Within HSE06 with spin-orbit coupling, Cd₃Se₂S (P3m1) is found to have a band gap with spin-orbit coupling in HSE06 of 1.46 eV, a split-off energy of the valence edge in HSE06 of 0.341 eV, a spin splitting at the valence edge in HSE06 of 0.000 meV, a linear coefficient of the valence edge's spin splitting in HSE06 of 0.03 eV Å, a share of Rashba's pattern in the valence edge's spins in HSE06 of 0.00 % and a spin splitting at the conduction edge in HSE06 of 0.000 meV.

A (10-1) slab of Ga₃BN₄ (Cm) was studied in r2SCAN, where its surface energy equals 1.6 J/m².

Sb₂Te₂S (R-3m) was studied in r2SCAN+rVV10, where its net magnetic moment equals 0.0 μB per atom.

A (211) slab of ordered Hf₀.₅Ti₀.₅Ru (Fm-3m) was studied in r2SCAN, where its surface energy equals 2.8 J/m².

Ta₃Cs₂Br₉ (C2/m) was studied in GW (G0W0@HSE06), where its calculated band gap equals 2.9 eV.

A (110) slab of Ga₂FeMn (P4/mmm) was studied in r2SCAN, where its surface energy equals 1.6 J/m².

Within Boltzmann equation in r2SCAN, BiAuBa₂ (Fm-3m) (temperature: 300) is found to have a mean width of the phonons, as a share of their frequency, at 300 K by the Boltzmann equation in r2SCAN of 20.80 %.

Al₈NiHf₂ (P4/mmm) was studied in r2SCAN, where its bulk modulus equals 117 GPa.

In experiments on V2MgO4 (Fd-3m), the ordered moment is 0.47 μB (for V, the component along c, at a low temperature, by neutron diffraction, on a single crystal). spinel V₂MgO₄ was studied in r2SCAN (remark: the magnetic order is undecided), where its largest atomic moment equals 1.47 μB and its magnetisation equals 0.00 T.

Within r2SCAN, AlNi₆Co (P4/mmm) is found to have a shear modulus of 105 GPa and a Young's modulus of 271 GPa.

Within r2SCAN, a (112) slab of MoThC₂ (Pnma) is found to have a surface energy of 1.9 J/m².

Within r2SCAN, Ti2ON (P4/mmm) is found to have a volume of 10 Å³ per atom.

Au₃Na₃Sb₂ (R-3m) was studied in r2SCAN+rVV10, where its shear modulus equals 16 GPa and its Young's modulus equals 42 GPa.

Au₄Ag₅Li (P-1) was studied in r2SCAN, where its volume equals 17 Å³ per atom.

Within r2SCAN, Ni₅Lu (P6/mmm) is found to have a shear modulus of 84 GPa and a Young's modulus of 216 GPa.

Within HSE06, AsTeBr (C2/m) is found to have a calculated least direct gap of 1.52 eV.